First-principles data

| compound | space group | theory | remark | result | experiment |
|---|---|---|---|---|---|
| BaSc2OF6 | Pm, no. 6 | r²SCAN | - | modulus of rigidity 41 GPa; Young's modulus of elasticity 109 GPa | - |
| Li3Mn2(PO4)3 | P2_1/c, no. 14 | r²SCAN+U | the magnetic order is undecided | magnetic moment 0.00 μB per atom | - |
| Ca2MnCrO6 | P2_1/c, no. 14 | r²SCAN+U | the magnetic order is undecided | magnetic moment 0.10 μB per atom | - |
| inverse weberite MnFeF5·2H2O | - | r²SCAN+U | - | D_calc 2.92 g/cc; formation energy ΔEcp relative to the most competing phases -2 meV per atom | - |
| Pb2CdTeO6 | P2_1/c, no. 14 | r²SCAN | - | formation energy from the elements -1.26 eV atom⁻¹ | - |
| Mg2ScTaO6 | R3, no. 146 | HSE | - | mean atomic volume 10.9 Å³/atom | - |
| Cs2TlMnF6 | I4/mmm, no. 139 | r²SCAN | the magnetic order is undecided | largest atomic magnetic moment 3.27 Bohr magnetons; μ_0M_s 0.24 T; energy gain of the FM state over the most stable alternative spin configuration 0.0 meV per magnetic atom | - |
| LiPdRuF6 | P312, no. 149 | HSE | - | theoretical direct band gap 2.48 eV | - |
| RbAl2NbO6 | P-31m, no. 162 | HSE | - | theoretical band gap 4.69 eV | - |
| La3NdFe4O12 | Pm | r²SCAN linear response, Monte Carlo | - | antiferromagnetic ordering temperature T_N from linear-response exchange parameters 656 K | - |
| thallium tin triiodide (TlSnI3) | Imma, no. 74 | r²SCAN | - | theoretical band gap 0.96 eV | - |
| NaCrTe2 | P-3m1, no. 164 | r²SCAN | - | largest atomic magnetic moment 3.22 Bohr magnetons; μ_0M_s 0.00 T; energy gain of the FM state over the most stable alternative spin configuration -1 meV per magnetic atom | saturation moment per atom 0.65 μB (single crystal, in a saturating field, 2 K, SQUID magnetometry) |
| La7Ni2B4C7 | I4/mmm, no. 139 | r²SCAN | - | formation energy from the elements -0.38 eV atom⁻¹ | - |
| Zr4Ta3C5H4 | P-3m1, no. 164 | GGA-PBE | - | mean atomic volume 10.8 Å³/atom | - |
| As3PO2S4 | P2_1/m, no. 11 | r²SCAN+D4 | - | mean atomic volume 22.7 Å³/atom | - |
| La2Si2Sb | R-3m | r²SCAN | - | formation energy from the elements -0.96 eV atom⁻¹ | - |